DFT results

According to HSE06, stannite Cu$_2$CdSiTe$_4$ [I-42m, no. 121] (+3% (110) biaxial strain) has a computed minimum vertical band gap of 1.022 eV, an E$_{strained}$ − E$_{unstrained}$ of 14.46 meV atom⁻¹ and a half-trace of the in-plane stress tensor (compression negative) of 2.644 GPa. At the PBEsol level, Be4SeO3 [P-43m] shows a transverse acoustic velocity v$_T$ in polycrystalline form of 5.236 km/s and an elastic-constant Debye temperature T$_D$ of 826.8 K. According to r²SCAN, AcScWO6 [P312] has a softest optical mode frequency at q = 0 (negative if unstable) of 86.68 cm^-1, an orientationally averaged electronic relative permittivity ε$_r$,∞ of 4.176, a n$_∞$ (orientational average) of 2.043 and a birefringence (n$_e$ − n$_o$) of -0.126. According to r²SCAN, beta-cristobalite-type germanium dioxide [I-42d, no. 122] (ε_[001] = -1.2%, uniaxial) has a computed band-gap energy of 4.5 eV. In experiments on unstrained GeO2 (rutile, P42/mnm), the band gap is 4.68 eV (10 K, optical absorption). At the MACE-MPA-0 (machine-learned potential) level, B$_5$N$_2$P$_2$As [R3m, no. 160] shows a volume per atom of 10 Å3/atom. According to r²SCAN, TiNi$_2$Pb [Fm-3m, no. 225] (lattice fixed to that of TiNi$_2$Sn) has a computed band-gap energy of 0.0 eV. According to LDA, NaCu$_3$S$_2$ [P-3m1, no. 164] (remark: doubtful: it relaxed to a cell whose proportions differ from the given one's by over 8%) has a volume per atom of 18 Å3/atom. At the r²SCAN level, Mg$_3$BeSTe$_3$ [R3m, no. 160] shows a volume per atom of 28 Å3/atom. At the rVV10 level, ScBiO$_2$I$_2$ [P4mm, no. 99] (remark: without LO-TO splitting) shows a maximum zone-center phonon frequency (no LO-TO splitting) of 456 cm^-1. According to BEEF-vdW, Cs$_2$Bi$_2$O$_5$ [P1, no. 1] has a computed band-gap energy of 1.6 eV. According to r2SCAN+rVV10, AgCu$_2$Al [I4/mmm, no. 139] has a formation energy per atom of -0.1 eV atom⁻¹. At the PBEsol level, Cd2AlAsN4 [Pmn21] (remark: doubtful) shows a static relative permittivity of 11. According to PBEsol, calcium chloride (CaCl$_2$) [Fm-3m, no. 225] has a transverse acoustic velocity v$_T$ in polycrystalline form of 2.428 km/s and an elastic-constant Debye temperature T$_D$ of 280.6 K. At the rSCAN level, bismuth sulfide (Bi$_2$S$_3$) [R-3c, no. 167] (ε_[0001] = -0.8%, uniaxial) shows an E$_{strained}$ − E$_{unstrained}$ of 0.165 meV atom⁻¹ and a uniaxial stress (+ tensile, − compressive) of -0.237 GPa. At the HSE06+BSE level, yttrium fluoroselenide (YSeF) [Pnma, no. 62] shows an index of refraction n at a wavelength of 589 nm accounting for electron-hole attraction of 2.478. According to TPSS, ordered CoGa$_{0.5}$Al$_{0.5}$ [Fm-3m, no. 225] has a volume per atom of 11 Å3/atom. According to HSE06, Mg$_2$Y$_3$Sc [P4/mmm, no. 123] (ε_[100] = -3%, uniaxial) has a DOS near E$_F$ (about ±0.2 eV) of 0.868 states/eV per atom. At the PBEsol level, Hg$_2$Zn$_3$S$_2$Te$_3$ [R3m, no. 160] shows a volume per atom of 27 Å3/atom. At the SevenNet-l3i5 (machine-learned potential) level, Sn$_7$Ge$_6$Pb$_3$ [Pm, no. 6] shows a G$_{Hill}$ of 9.24 GPa, an E$_{Hill}$ of 25.81 GPa, a highest zone-center phonon frequency of the computed cell of 214.9 cm^-1, a polycrystalline Poisson's ratio ν (Hill average) of 0.396, a longitudinal acoustic velocity (polycrystalline average) of 2.992 km/s and a transverse acoustic velocity v$_T$ in polycrystalline form of 1.239 km/s. At the r²SCAN level, BaSrPdAg [Amm2, no. 38] (+2% (001) biaxial strain) shows a length of lattice vector a of 4.868 angstrom, a unit cell dimension b of 4.529 angstrom, a c-axis length of 11.59 angstrom, a theoretical density of 5.710 g/cc, an average nearest-neighbor distance of 3.080 angstrom and a minimum distance from Sr to its nearest neighbors of 3.237 angstrom. At the HSEsol level, MnCa3C4 [No. 12] shows a computed band-gap energy of 0.0 eV. At the PBEsol level, CaSn$_2$Se$_3$ [Immm, no. 71] (+1.5% [001]/[010] shear strain) (remark: doubtful) shows an orientationally averaged electronic relative permittivity ε$_r$,∞ of 19.64 and a n$_∞$ (orientational average) of 4.432. At the HSE06 level, Zr$_4$Ag$_3$In [P4/mmm, no. 123] shows a formation energy per atom of -0.1 eV atom⁻¹. According to PET-OMAD-S+D3(BJ) (machine-learned potential), berndtite (tin disulfide) [P-3m1, no. 164] (remark: doubtful: it relaxed to a cell whose proportions differ from the given one's by over 8%; without LO-TO splitting) has a maximum zone-center phonon frequency (no LO-TO splitting) of 334 cm^-1. Experiment gives it a highest zone-centre phonon of 339 cm⁻¹ (single crystal, room-temperature far-infrared reflectivity). According to HSE06, HfCdGa$_2$ [P4/mmm, no. 123] has an elastic-constant Debye temperature T$_D$ of 288.7 K. According to r²SCAN, K$_2$N$_2$Cl [C2/m, no. 12] has a DOS near E$_F$ (about ±0.4 eV) of 0.486 states/eV per atom. At the WC level, CsRbCa2As2 [P4mm] shows a hole effective mass (harmonic mean over directions) of 0.869 m0. At the AM05 level, Ba2CaSeO6 [Fm-3m] shows a volume per atom of 14 Å3/atom. At the r²SCAN level, alpha-tin monosulfide (+2% (100) biaxial strain) shows a softest optical mode frequency at q = 0 (negative if unstable) of 40.57 cm^-1, a κ$_l$,avg (300 K) of 2.371 W/mK and an isotropic average of the lattice thermal conductivity tensor at 300 K in the absence of isotopic disorder of 2.424 W/mK. Experiment gives unstrained SnS (Pnma) a thermal conductivity of 1.918 W/(m K) (polycrystal, 99% dense, 323 K, total conductivity from thermal diffusivity). According to DD-r2SCANH+SOC, Ba$_3$SrAu$_2$O$_4$Br$_2$ [Cm, no. 8] (lattice fixed to that of Ba$_3$SrAu$_2$O$_4$I$_2$) has a computed minimum vertical band gap of 4.671 eV. At the PBEsol level, W2InGaO8 [Imm2] (at 6 GPa) shows a softest optical mode frequency at q = 0 (negative if unstable) of 81.83 cm^-1. According to LDA (VWN), TiO2 [C2/m] has a computed minimum vertical band gap of 2.646 eV. When TiO2 (anatase, I41/amd) is measured, the smallest direct gap is 3.5 eV.